formula  symmetry  system  functional  remark  result  experiment
ScNb₂B₄  Immm  (010) surface plane, t_film = 8.4 Å  HISS  -  DOS near E_F (about ±0.2 eV) 0.426 states/eV per atom  -
TaW₃Se₅Te₃  P3m1  substitutional arsenic impurity at the selenium site (AsSe) (site 1 of 5), substituted fraction x = 1/15  rVV10  -  energy of substitution 1.3 eV  -
Hf₂ZrC₂N  P3m1  (11-20) surface plane, t_film = 8.1 Å  LDA  -  DOS near E_F (about ±0.2 eV) 0.282 states/eV per atom  -
Cs2TiBr5I  I4mm  neutral Ti vacancy, 36-atom cell, from the pure elements  r2SCAN  -  defect formation energy 6.9 eV  -
Ag2SiSe3  Cmc21  (100) surface, 18.0 Å film  HSE06  -  average nearest-neighbour interatomic distance 2.378 Å; film thickness (nucleus to nucleus) 16.27 Å; smallest interatomic separation 2.224 Å  -
Fe₂PdNi₆  -  thin (001)-oriented layer, around 7 Å in thickness, indices relative to the ordered structure's axes, outermost Ni exchanged for Mn  PBEsol  -  average nearest-neighbour interatomic distance 2.468 Å; z_max − z_min of the atomic positions 6.646 Å; shortest interatomic distance between a substituted site and the remainder of the film 2.475 Å  -
Nb₅V  C2/m  (100) surface plane, t_film = 4.8 Å  r²SCAN+SOC  doubtful: it includes the strain energy of another functional's geometry  surface energy per unit area 2.3 J/m²  -
Sn₂TiO₄  P4₂/mbc  -  ωB97X  -  calculated widest gap in the density of states around E_F 6.644 eV; calculated gap between the highest occupied and lowest unoccupied levels 6.644 eV  band gap 1.5 eV (powder, surface photovoltage spectroscopy)
InSbS  Cm  -  r2SCAN  -  calculated smallest direct gap 1.279 eV  -
ordered Hf₀.₅Zr₀.₅Sb₀.₅As₀.₅  P6₃mc  substitutional niobium impurity at the zirconium site (NbZr), substituted fraction x = 1/8  r2SCAN  -  unit-cell edge length a 3.917 Å; unit-cell parameter c 13.17 Å; mean dopant–neighbour distance over the 6 closest atoms 2.786 Å; relative change in mean atomic volume -0.701 %  -
HfZrAg  P4/mmm  -  LDA  doubtful: it includes the strain energy of another functional's geometry  ΔH_f -0.1 eV/atom  -
α-SnO  P4/nmm  substitutional manganese impurity at the tin site (MnSn), substituted fraction x = 1/16  r2SCAN  doubtful: it includes the strain energy of another functional's geometry  energy of substitution -0.5 eV  -